DFT results

MACE-MPA-0 (machine-learned potential) gives 2H-Si0.5Ge0.5 (-3.6% strain along [0001], no Poisson relaxation) (remark: without LO-TO splitting) a highest-frequency Γ mode without LO–TO splitting of 343 cm-1. Experimentally, Si0.5Ge0.5 (diamond-type random alloy, Fd-3m) has a highest zone-centre phonon of 490 cm⁻¹ (film, 300 K, Raman scattering).

DFT (PBE) gives B2 SiRu (remark: without LO-TO splitting) a highest-frequency Γ mode without LO–TO splitting of 222 cm-1.

SevenNet-0 (machine-learned potential) predicts that ordered YIn0.5Ga0.5O3 in P-6m2, No. 187 (lattice fixed to that of Sc2InGaO6) (remark: without LO-TO splitting) has a highest-frequency Γ mode without LO–TO splitting of 719 cm-1.

DFT (PBE) gives ordered Zr0.5Ti0.5PdSn in P-4m2, No. 115 (under an applied pressure of 6 GPa) (remark: without LO-TO splitting) a highest-frequency Γ mode without LO–TO splitting of 233 cm-1.

MACE-MPA-0 (machine-learned potential) gives BaSrZr2O6 in Amm2 (remark: without LO-TO splitting) a highest-frequency Γ mode without LO–TO splitting of 727 cm-1.

DFT (PBEsol) predicts that RbNaMgF4 in P4/mmm, No. 123 (remark: without LO-TO splitting) has a highest-frequency Γ mode without LO–TO splitting of 519 cm-1.

PBE+D3(BJ) gives tetragonal AgI (+3% (001) biaxial strain, out-of-plane dimension fixed) (remark: without LO-TO splitting) a highest-frequency Γ mode without LO–TO splitting of 114 cm-1. As measured, AgI (P63mc) has a highest zone-centre phonon of 112 cm⁻¹ (nanostructure, Raman scattering).

MEAM (force field) gives SiC in R-3m, No. 166 (uniaxial strain ∥ [11-20]: +0.8%) (remark: without LO-TO splitting) a highest-frequency Γ mode without LO–TO splitting of 1509 cm-1. As measured, unstrained SiC (3-layer polytype, F-43m) has a highest zone-centre phonon of 795 cm⁻¹ (Raman).

DFT (PBE) gives InAlSb2 in P3m1 (remark: without LO-TO splitting) a highest-frequency Γ mode without LO–TO splitting of 296 cm-1.

DFT-LDA predicts that In4TeSeS2 in P3m1 (remark: without LO-TO splitting) has a highest-frequency Γ mode without LO–TO splitting of 272 cm-1.

PET-OMat-S (machine-learned potential) predicts that ordered AlP0.5As0.25Sb0.25 in Cm, No. 8 (remark: without LO-TO splitting) has a highest-frequency Γ mode without LO–TO splitting of 414 cm-1.

rVV10 gives Ge2Sc2Te5 in P-3m1, No. 164 (-2.4% equibiaxial strain in (0001)) (remark: without LO-TO splitting) a highest-frequency Γ mode without LO–TO splitting of 241 cm-1.

MEAM (force field) gives MnCo3 in C2/m, No. 12 (remark: without LO-TO splitting) a highest-frequency Γ mode without LO–TO splitting of 261 cm-1.

DFT-LDA predicts that CuAl in Pm-3m, No. 221 (lattice fixed to that of NiAl) (remark: without LO-TO splitting) has a highest-frequency Γ mode without LO–TO splitting of 322 cm-1.

DFT (PBE) predicts that RuCo3 in Pm-3m, No. 221 (remark: without LO-TO splitting) has a highest-frequency Γ mode without LO–TO splitting of 224 cm-1.

SevenNet-0 (machine-learned potential) gives Li2CS3 in C2/m, No. 12 (remark: without LO-TO splitting) a highest-frequency Γ mode without LO–TO splitting of 783 cm-1.

PET-OMAD-S (machine-learned potential) gives ordered Ga0.75Al0.25Sb0.25As0.75 in Cm, No. 8 (remark: without LO-TO splitting) a highest-frequency Γ mode without LO–TO splitting of 335 cm-1.

DFT (PBE) predicts that HfNF in F-43m, No. 216 (remark: without LO-TO splitting) has a highest-frequency Γ mode without LO–TO splitting of 524 cm-1.

MACE-MPA-0 (machine-learned potential) predicts that Ba2SbNbO6 in Amm2, No. 38 (remark: doubtful: it relaxed to a cell whose proportions differ from the given one's by over 8%; without LO-TO splitting) has a highest-frequency Γ mode without LO–TO splitting of 646 cm-1.

DFT (PBEsol) predicts that ScNbB4 in P6/mmm, No. 191 (remark: without LO-TO splitting) has a highest-frequency Γ mode without LO–TO splitting of 831 cm-1.

PET-OMat-S (machine-learned potential) predicts that Mn2NiAgAl4 in Pmmm (remark: without LO-TO splitting) has a highest-frequency Γ mode without LO–TO splitting of 373 cm-1.

PET-OMat-S (machine-learned potential) predicts that hexagonal NiSe in P63/mmc, No. 194 (under an applied pressure of 7.5 GPa) (remark: without LO-TO splitting) has a highest-frequency Γ mode without LO–TO splitting of 255 cm-1.

PET-MAD-S 1.6 (machine-learned potential) gives Ga3Nb3N8 in Pm, No. 6 (remark: without LO-TO splitting) a highest-frequency Γ mode without LO–TO splitting of 903 cm-1.

r2SCAN meta-GGA predicts that GaZr in P-6m2, No. 187 (lattice fixed to that of HfZr) (remark: without LO-TO splitting) has a highest-frequency Γ mode without LO–TO splitting of 167 cm-1.

PET-MAD-S 1.6 (machine-learned potential) predicts that rock-salt CaTe in Fm-3m, No. 225 (uniaxial strain ∥ [001]: +2%) (remark: without LO-TO splitting) has a highest-frequency Γ mode without LO–TO splitting of 162 cm-1.

PW91 predicts that Sn2PbSi in P-4m2, No. 115 (remark: without LO-TO splitting) has a highest-frequency Γ mode without LO–TO splitting of 289 cm-1.

PET-MAD-S 1.6+D3(BJ) (machine-learned potential) gives Bi2S3 in R-3m (+0.75% biaxial strain in the (0001) plane) (remark: without LO-TO splitting) a highest-frequency Γ mode without LO–TO splitting of 271 cm-1.

MACE-MPA-0 (machine-learned potential) predicts that Li6PbO5 in I4mm, No. 107 (remark: without LO-TO splitting) has a highest-frequency Γ mode without LO–TO splitting of 599 cm-1.

PET-OMat-S (machine-learned potential) predicts that In7P2As5 in R3m, No. 160 (remark: without LO-TO splitting) has a highest-frequency Γ mode without LO–TO splitting of 299 cm-1.

DFT (PBE) gives SnGeO4 in Cmmm (+1.5% uniaxial strain along [010], other dimensions held) (remark: without LO-TO splitting) a highest-frequency Γ mode without LO–TO splitting of 727 cm-1.

PET-OMat-S (machine-learned potential) predicts that CoAgAl in P3m1 (remark: without LO-TO splitting) has a highest-frequency Γ mode without LO–TO splitting of 303 cm-1.

RPBE gives SnO2 in P42/mnm, No. 136 (lattice fixed to that of RuO2) (remark: without LO-TO splitting) a highest-frequency Γ mode without LO–TO splitting of 927 cm-1. In experiments on unstrained SnO2 (rutile, P42/mnm), the highest zone-centre phonon is 782 cm⁻¹ (single crystal, B2g, Raman active).